Formula & Space group & System & expt. & Theory & Remark & Result \\
\hline
InGaBAs$_{3}$ & P3m1 & constrained to the InGaBP$_{3}$ lattice & - & PBEsol & - & D(E) averaged from about 0.2 eV below to about 0.2 eV above E$_{F}$ 0.078 states/eV per atom \\
Ti$_{3}$WIrCu$_{5}$ & Amm2 & at a pressure of 8 GPa & - & PBEsol & - & D(E) averaged from about 0.2 eV below to about 0.2 eV above E$_{F}$ 0.664 states/eV per atom \\
Ga$_{2}$Al$_{2}$N$_{3}$P & Pmm2 & - & - & PBE & - & D(E) averaged from about 0.2 eV below to about 0.2 eV above E$_{F}$ 0.044 states/eV per atom \\
HfV$_{2}$MoN$_{4}$ & P2/m & under biaxial strain of -2.4% in the (001) plane & - & PBE & - & D(E) averaged from about 0.2 eV below to about 0.2 eV above E$_{F}$ 0.339 states/eV per atom; strain energy per atom 22.06 meV per atom; average in-plane normal stress (+ tensile, − compressive) -15.47 GPa \\
Al$_{2}$Rh & P4/mmm & under +2.25% shear between [100] and [001] & - & RPBE & - & D(E) averaged from about 0.2 eV below to about 0.2 eV above E$_{F}$ 0.432 states/eV per atom; mean Fermi speed 7.076 10⁵ m/s; strain energy per atom 1.358 meV per atom; τ$_{shear}$ 1.173 GPa \\
ordered ScGa$_{0.5}$Al$_{0.5}$ & Cmmm & - & - & PBE & - & D(E) averaged from about 0.2 eV below to about 0.2 eV above E$_{F}$ 0.561 states/eV per atom; mean Fermi speed 3.138 10⁵ m/s \\
T′-neodymium cuprate & - & - & ordered moment 1.3 μB (for Nd, roughly, at 0.4 K, by neutron scattering, on a single crystal) & LDA+U & doubtful: the cells may be in different spin or electronic states, so their differences needn't come from the stated change & D(E) averaged from about 0.2 eV below to about 0.2 eV above E$_{F}$ 1.241 states/eV per atom; spin polarization ratio near the Fermi energy 93.27 %; largest single-site spin moment (m$_{max}$) 2.802 μB \\
Ni$_{4}$AgCuSn$_{2}$ & P4/mmm & - & - & LDA & - & D(E) averaged from about 0.2 eV below to about 0.2 eV above E$_{F}$ 0.612 states/eV per atom \\